C8H7BrO2 in P-1, pressurized to 8 GPa
functional: HSE06+D3(BJ)
remark: doubtful: the cell isn't fully relaxed
volume: 8 Å^3/atom
measured: C8H7BrO2 (P-1) at ambient pressure: volume = 10.70 Å³/atom (173 K, diffraction)